First-principles data

- CaCd2P2 (space group P-3m1), -2% biaxial strain in the (0001) plane: PET-OMat-S (machine-learned potential) volume 22.2 Å³/atom [experiment: unstrained CaCd2P2 (P-3m1): volume = 22.28 Å³/atom (diffraction)]
- InGaZnO4 (space group R3m): PET-OMAD-S+D3(BJ) (machine-learned potential) volume 11.5 Å³/atom
- monoclinic HfO2, at 2.5 gigapascals: GGA-PBE volume 11.6 Å³/atom [experiment: HfO2 (P21/c) at ambient pressure: volume = 11.53 Å³/atom (diffraction)]
- TiCoGa5 (space group P4/mmm), -1% uniaxial strain along [001]: PET-OMAD-S (machine-learned potential) volume 14.7 Å³/atom
- MnAs (space group Fm-3m): DFT-LDA volume 15.3 Å³/atom [experiment: MnAs (Pnma): volume = 16.73 Å³/atom (diffraction)]
- CdMnTe2 (space group Cm): GGA-PBEsol volume 31.4 Å³/atom
- SnZrO3 (space group Pm-3m): GGA-PBEsol volume 14.0 Å³/atom
- Ti2CaBaO6 (space group P4/mmm), (110)-plane biaxial strain: -0.8%: rigid-ion Morse (force field) volume 12.0 Å³/atom